Simulation summary

Q: What does HSE06@PBE give for orthorhombic Mg$_{2}$ZnO$_{3}$ (Immm, orthorhombic) (under biaxial strain of -1% in the (010) plane)?
A: The computed band gap is 4.60 eV.

Q: What does DFT-PBEsol give for hexagonal ordered YIn$_{0.5}$Ga$_{0.5}$O$_{3}$ (P-6m2, hexagonal)?
A: The computed band gap is 2.30 eV.

Task: estimate the HSE06@PBE result for trigonal ordered WSe$_{1.5}$Te$_{0.5}$ (P3m1, trigonal) (uniaxial [11-20] strain of -2%).
Answer: computed band gap 1.27 eV

Q: What does DFT-HSE06 give for tetragonal TaSe$_{4}$ (P4/mcc, tetragonal)?
A: The computed band gap is 0.00 eV.

Task: estimate the DFT-r2SCAN result for tetragonal SnSi$_{2}$Ge$_{3}$ (I-4m2, tetragonal).
Answer: computed band gap 0.42 eV

Task: estimate the DFT-PBE result for trigonal GeSi$_{2}$C$_{3}$ (P3m1, trigonal).
Answer: computed band gap 1.01 eV

Task: estimate the GLLB-SC result for 3R-MoS2 (R3m) (at 0.5 GPa).
Answer: computed band gap 1.14 eV

Q: What does DFT-HSE06 give for monoclinic SrC$_{2}$?
A: The computed band gap is 3.41 eV.

Q: What does HSE06@PBE give for In2GaAlP4 (P3m1)?
A: The computed band gap is 1.36 eV.
Measurements on Al0.25Ga0.25In0.5P (alloy, F-43m) find a band gap of 2.25 eV (disordered alloy, at direct-indirect crossover composition).

Q: What does DFT-HSE06 give for a 2D form of ordered GeS$_{0.5}$Se$_{0.25}$Te$_{0.25}$?
A: The computed band gap is 1.31 eV.

Task: estimate the DFT-PBEsol result for PtCo2Al6 (P4/mmm).
Answer: computed band gap 0.00 eV

Q: What does HSE06@PBE give for monoclinic Ca$_{3}$Al$_{2}$N$_{4}$ (C2/c, monoclinic)?
A: The computed band gap is 4.00 eV.

Q: What does DFT-HSE06 give for LaOCl (P4/nmm) (on the lattice of YOCl)?
A: The computed band gap is 4.94 eV.

Task: estimate the vdW-DF-cx result for monoclinic ordered CuIn$_{0.5}$Al$_{0.5}$O$_{2}$ (C2/m, monoclinic) (shear strain of +4.5% between the [001] and [010] directions).
Answer: computed band gap 0.92 eV

Task: estimate the PBE+D3(BJ) result for tetragonal ordered InP$_{0.2}$As$_{0.8}$ (I-4, tetragonal).
Answer: computed band gap 0.00 eV

Q: What does DFT-HSE06 give for tetragonal ordered Hf$_{0.25}$Zr$_{0.5}$Ti$_{0.25}$S$_{2}$ (P-4m2, tetragonal)?
A: The computed band gap is 1.21 eV.

Task: estimate the DFT-r2SCAN result for a 2D form of WSnS$_{4}$.
Answer: computed band gap 0.00 eV

Task: estimate the PBE0 result for trigonal ordered In$_{0.75}$Ga$_{0.25}$P$_{0.5}$As$_{0.5}$ (P3m1, trigonal).
Answer: computed band gap 1.32 eV

Q: What does PBEsol+D3(BJ) give for CuAu-ordered In$_{0.5}$Ga$_{0.5}$P (keeping the InAlP$_{2}$ lattice)?
A: The computed band gap is 0.76 eV.
As measured, unstrained In0.5Ga0.5P (alloy, F-43m) has a band gap of 1.9 eV (298 K, direct, random alloy (disordered Ga/In)).

Task: estimate the DFT-PBEsol result for hexagonal WC (P-6m2, hexagonal) ((0001) plane strained biaxially by +1%, remaining dimensions unchanged).
Answer: computed band gap 0.00 eV
In experiments on unstrained WC (P-6m2), the band gap is 0 eV (a metal, no gap).

Task: estimate the DFT-PBEsol result for orthorhombic PdCo$_{2}$ (Immm, orthorhombic).
Answer: computed band gap 0.00 eV

Task: estimate the GW (G0W0 from PBEsol) result for tetragonal KLaTiO$_{4}$ (I4mm, tetragonal).
Answer: computed band gap 3.87 eV
In experiments on KLaTiO4 (P4/nmm), the band gap is 4.09 eV (powder).

Q: What does HSE06@PBE give for orthorhombic K$_{2}$S$_{3}$ (Cmc2$_{1}$, orthorhombic) (under biaxial strain of +3% in the (001) plane)?
A: The computed band gap is 2.32 eV.

Task: estimate the DFT-PBEsol result for monoclinic Ta$_{2}$W$_{2}$CN (P2/m, monoclinic) (uniaxial [100] strain of -1.5%).
Answer: computed band gap 0.00 eV

Task: estimate the DFT-PBEsol result for monoclinic ordered InP$_{0.2}$As$_{0.4}$Sb$_{0.4}$ (Cm, monoclinic) (under biaxial strain of -1.2% in the (010) plane).
Answer: computed band gap 0.00 eV

Task: estimate the revPBE result for monoclinic CaScBiTe$_{2}$Se$_{2}$ (P2/m, monoclinic).
Answer: computed band gap 0.62 eV

Task: estimate the PBE+D3(BJ) result for GaAl2P3 (Cm).
Answer: computed band gap 1.69 eV

Task: estimate the revPBE result for tetragonal Li$_{2}$BiAsO$_{6}$ (P4/m, tetragonal) (at p = 6 GPa).
Answer: computed band gap 0.00 eV

Task: estimate the HSE06@PBE result for orthorhombic YNbO$_{4}$ (Cmmm, orthorhombic) (at p = 4.5 GPa).
Answer: computed band gap 4.35 eV
As measured, YNbO4 (C2/c) at ambient pressure has an optical gap of 4.4 eV (luminescence excitation spectrum).

Task: estimate the HSE06+D3(BJ)-ATM result for ZnIn2S4 (P63mc) (-1% uniaxial strain along [1-100]).
Answer: computed band gap 1.01 eV
Experiment gives unstrained ZnIn2S4 (hexagonal, P63mc) a band gap of 2.5 eV (powder, 300 K, UV-Vis diffuse reflectance).

Task: estimate the DFT-r2SCAN result for cubic Sc$_{3}$NbN$_{4}$ (Pm-3m, cubic).
Answer: computed band gap 0.00 eV

Task: estimate the DFT-PBEsol result for a sheet of SnGeBi4Te8 (+1% uniaxial strain along a shortest lattice vector).
Answer: computed band gap 0.57 eV